{"compound": "PtNiGe2", "space_group": "Pmn2_1, #31", "system": "(001) plane strained biaxially by +0.5%", "method": "WC", "density of states within about 0.2 eV of the Fermi level [states/eV per atom]": 0.316, "energy relative to the unstrained cell [meV/atom]": 0.316, "mean in-plane stress, positive in tension [GPa]": 0.907}
{"compound": "MnAlF5", "space_group": "Cmcm, #63", "system": "FM", "method": "PBEsol", "lattice constant a [Å]": 3.616, "lattice constant b [Å]": 9.919, "lattice constant c [Å]": 9.558, "density [g/cm³]": 3.427, "mean distance to the nearest neighbour [Å]": 1.840, "measured": "MnAlF5 (Ama2): density = 3.52 g/cm³ (pycnometry); MnAlF5 (Cmcm): a = 3.584, b = 9.854, c = 9.537 Å (diffraction, on the paper's own axes)"}
{"compound": "alpha-cristobalite silica", "method": "r2SCAN", "formation energy [eV per atom]": -3.05, "measured": "formation enthalpy = -909.5 kJ/mol (α-cristobalite, 298 K)"}
{"compound": "CaMg2Sb2", "space_group": "P-3m1, #164", "method": "r2SCAN", "bulk modulus [GPa]": 44}
{"compound": "LuGaO3", "space_group": "P6_3cm, #185", "method": "r2SCAN", "shear modulus (Hill average) [GPa]": 86.96, "Young's modulus (Hill average) [GPa]": 225.5, "elastic constant C11 [GPa]": 259.1, "elastic constant C12 [GPa]": 121.1, "elastic constant C13 [GPa]": 146.4, "elastic constant C33 [GPa]": 341.1}
{"compound": "akimotoite (magnesium metasilicate)", "space_group": "R-3, #148", "system": "(0001) plane strained biaxially by -2%", "method": "PBEsol", "energy relative to the unstrained cell [meV/atom]": 12.39, "mean in-plane stress, positive in tension [GPa]": -11.38}
{"compound": "Cd2LiGe", "space_group": "F-43m, #216", "system": "P = 4.5 GPa", "method": "PBE", "density of states within about 0.2 eV of the Fermi level [states/eV per atom]": 0.398, "mean Fermi velocity [10⁵ m/s]": 9.240}
{"compound": "CsYNi4As4", "space_group": "C2/m, #12", "method": "MACE-MPA-0 (machine-learned potential)", "volume [Å³ per atom]": 21.1}